crystal & symmetry & system & theory & remark & computed energy band gap [eV] & expt. \\
\hline
monoclinic BiSbTe$_{3}$ & P2$_{1}$/m, No. 11 & nanosheet, 2 ML & HSE06@PBE & - & 0.71 & - \\
orthorhombic Cd$_{3}$SeTe$_{2}$ (100) surface & Imm2, No. 44 & 6.8 Å slab & WC & - & 1.70 & - \\
tetragonal GaBP$_{2}$ & P$\bar{4}$m2, No. 115 & - & GW (G₀W₀@PBEsol) & - & 1.03 & - \\
monoclinic PdCo$_{3}$Ni$_{3}$AgIn$_{4}$ & Pm, No. 6 & - & PBE & - & 0.00 & - \\
trigonal VNbCN & P3m1, No. 156 & - & PBEsol & - & 0.00 & - \\
WZ aluminum arsenide (10$\bar{1}$0) surface & - & 7.0 Å slab & GLLB-SC & - & 2.90 & bulk AlAs (zinc blende, F-43m): band gap 2.2 eV (300 K) \\
tetragonal MgCdGe$_{2}$As$_{4}$ & I$\bar{4}$, No. 82 & - & HSE06 & - & 0.80 & - \\
orthorhombic intermetallic SrAg$_{2}$ (110) surface & Imma, No. 74 & 4.1 Å slab & PBE+D3(BJ) & - & 0.00 & - \\
trigonal Li$_{2}$FCl (11$\bar{2}$0) surface & P3m1, No. 156 & 7.1 Å slab & PBE & - & 5.61 & - \\
alpha-stannous oxide & P4/nmm, No. 129 & nanosheet, 1L nanosheet & r2SCAN+rVV10 & - & 3.41 & SnO (P4/nmm): optical gap 4.2 eV (nanostructure, 1 layer, electron energy-loss onset) \\
LiOH & P4/nmm & sheet, 2 layers & HSE06@PBE & - & 5.56 & - \\
C1b MnCoSb (110) surface & - & 4.1 Å slab & PBE & - & 0.00 & - \\
monoclinic Cd$_{3}$HgCl$_{5}$Br$_{3}$ & Cm, No. 8 & - & HSE06@PBE & - & 3.52 & - \\
orthorhombic Ti$_{2}$CN (001) surface & Pmmn, No. 59 & 6.0 Å slab & r2SCAN & - & 0.00 & - \\
monoclinic niobium diphosphide (100) surface & C2/m, No. 12 & 7.7 Å slab & HSE06 & - & 0.00 & - \\
perovskite barium zirconium sulfide (001) surface & - & 3.5 Å slab & HSE06@PBE & - & 1.90 & bulk BaZrS3 (orthorhombic perovskite, Pnma): band gap 1.96 eV (single crystal, 80 K, photoluminescence) \\
monoclinic Ga$_{5}$N$_{2}$PSb$_{2}$ & Cm, No. 8 & - & optB88-vdW & - & 0.00 & - \\
CrMoCN & P3m1 & (11-20) surface, 4.2 Å film & r2SCAN & doubtful & 0.00 & - \\
orthorhombic tantala (010) surface & Cmmm, No. 65 & 13.1 Å slab & HSE06@PBE & - & 2.84 & bulk Ta2O5 (phase not stated): band gap 4.0 eV \\
rhombohedral LAO & - & - & GW (G₀W₀@PBE) & - & 5.94 & band gap 5.6 eV (perovskite) \\
B2 potassium chloride (110) surface & Pm$\bar{3}$m, No. 221 & 15.9 Å slab & PBE0@PBE & - & 6.29 & bulk KCl (rocksalt, Fm-3m): band gap 8.4 eV \\
monoclinic Y$_{2}$AlSnGe$_{2}$ (yttrium aluminum tin germanide) & C2/m, No. 12 & (100) face, 5.2 Å slab & AM05 & - & 0.00 & - \\
rhombohedral ScInO$_{3}$ (scandium indium oxide) & R3c, No. 161 & - & PBEsol & - & 2.82 & - \\
aluminum nitride (10$\bar{1}$0) surface & - & 16.2 Å slab & HSE06@PBE & - & 4.00 & bulk AlN (2H, P63mc): band gap 6.05 eV (direct) \\
D023 hafnium trialuminide (100) surface & - & 10.0 Å slab & PBE & - & 0.00 & bulk HfAl3 (I4/mmm): band gap 0 eV (metallic, no gap) \\
tetragonal Ba$_{2}$HfO$_{4}$ (barium hafnium oxide) & I4/mmm, No. 139 & - & HSE06@PBE & - & 5.04 & - \\
AgAl & R-3m & (11-20) surface, 4.4 Å film & PBEsol & - & 0.00 & - \\
monoclinic MgCd$_{2}$HgSe$_{4}$ (magnesium cadmium mercury selenide) & Cm, No. 8 & (010) face, 10.7 Å slab & AM05 & - & 1.44 & - \\
ScInAl2O6 & R3 & - & HSE06 & - & 5.18 & - \\
monoclinic Ge$_{4}$Si (001) surface & C2/m, No. 12 & 16.5 Å film with H-terminated surfaces & HSE06@PBE & - & 1.41 & bulk Ge0.8Si0.2 (diamond, random alloy, Fd-3m): band gap 0.85 eV (300 K) \\
tetradymite-type Sb$_{2}$SeTe$_{2}$ & - & nanosheet, 2 ML & RPBE+D3(BJ) & - & 0.45 & bulk Sb2SeTe2 (R-3m): band gap 0.34 eV (296 K, optical transmission) \\
monoclinic Ge$_{3}$SnSi$_{2}$N$_{8}$ & Pm, No. 6 & - & vdW-DF-C09 & - & 1.99 & - \\